{"formula": "La2Sc3Ta4N11", "sg": "C2/m", "xc": "DFT-PBE", "density [g/cm³]": 8.72, "energy above competing phases [meV/atom]": 1, "cohesive energy [eV/atom]": 7.02, "states at Fermi level [per eV per atom]": 0.14}
{"formula": "Li2VO3", "sg": "C2/m, monoclinic", "xc": "DFT (r2SCAN)", "net moment [μB/atom]": 0.00}
{"formula": "nickel manganite (NiMn2O4)", "sg": "Fdd2, orthorhombic", "xc": "r2SCAN+U+rVV10", "net moment [μB/atom]": 0.00, "measured": "NiMn2O4 (spinel, Fd-3m): saturation moment per atom = 0.25 μB"}
{"formula": "LiEu3N2", "sg": "P-3m1, trigonal", "xc": "DFT (r2SCAN)", "density [g/cm³]": 6.04, "energy above competing phases [meV/atom]": 1, "cohesive energy [eV/atom]": 3.82, "states at Fermi level [per eV per atom]": 0.90}
{"formula": "Ta4W3Os2Cu", "sg": "R-3m, rhombohedral", "xc": "DFT-PBE", "net moment [μB/atom]": 0.00}
{"formula": "Rb2LiAlF6", "sg": "Fm-3m", "xc": "DFT-PBEsol", "energy of formation [eV/atom]": -3.19}
{"formula": "BiCdO2I", "sg": "P4mm, tetragonal", "xc": "G0W0 with spin-orbit coupling", "computed band gap [eV]": 2.84, "measured": "BiCdO2I (alloy, I4/mmm): band gap = 2.52 eV (nanostructure, optical absorption edge)"}
{"formula": "KFeMo2O8", "sg": "P-3m1, trigonal", "xc": "DFT (r2SCAN)", "volume [Å³/atom]": 16.4}
{"formula": "KBaRe2O6", "sg": "P4/mmm", "case": "no spin", "xc": "DFT (r2SCAN)", "volume [Å³/atom]": 12.4}
{"formula": "KCoO2", "sg": "I-42d", "xc": "PBE+U", "net moment [μB/atom]": 0.00}
{"formula": "Y2Ga3Ge", "sg": "Pmm2, orthorhombic", "xc": "DFT (r2SCAN)", "density [g/cm³]": 6.19, "energy above competing phases [meV/atom]": -6, "cohesive energy [eV/atom]": 4.20, "states at Fermi level [per eV per atom]": 0.29}
{"formula": "Na3Li2PdBi2", "sg": "P-4m2, tetragonal", "xc": "DFT (r2SCAN)", "volume [Å³/atom]": 21.4}